First-principles data

crystal  functional  volume [Å³ per atom]  measured
palladium  DFT-PBE  15.3  volume 14.75 Å³/atom (diffraction)